[DFT-PBE] YZn (Pm-3m, cubic), lattice parameters set to YCu values: elastic constant C44 = 51.47 GPa, Poisson's ratio (Hill average) = 0.303, longitudinal speed of sound in a polycrystal = 4.649 km/s, transverse speed of sound in a polycrystal = 2.469 km/s, elastic Debye temperature = 296.8 K; vs experiment: unstrained YZn (Pm-3m): C44 = 47.3 GPa (single crystal, single-crystal measurement), Debye temperature = 306.8 K (single crystal, from elastic constants, single-crystal elastic constants)
[DFT-PBE] ordered In0.25Al0.75As (R3m, rhombohedral), -1.6% (0001) biaxial strain: mean electron effective mass = 0.08 m_e
[LDA (VWN)] Ag2CuSn (P2_1/m, monoclinic): calculated band gap = 0.0 eV
[DFT-PBEsol] RbCuH2O2 (C2) (remark: without LO-TO splitting): highest zone-center phonon frequency = 3554 cm-1
[PET-MAD-S 1.6 (machine-learned potential)] tungsten triselenide (Pm-3m, cubic): bulk modulus = 79 GPa
[DFT-PBEsol] ScZrTaV (Pmm2, orthorhombic), +2.25% (001) biaxial strain: volume = 19 Å³/atom
[PBE+D3(BJ)] Al4Te2SeS (Pm, monoclinic) (remark: doubtful): mean electronic relative permittivity = 7.552, long-wavelength refractive index (mean over directions) = 2.748
[SCAN] carborundum (P6_3/mmc, hexagonal) (remark: doubtful: it includes the strain energy of another functional's geometry): formation energy = 0.5 eV/atom; vs experiment: SiC (F-43m): formation enthalpy = -73.1 kJ/mol (give or take 0.033, at 298 K)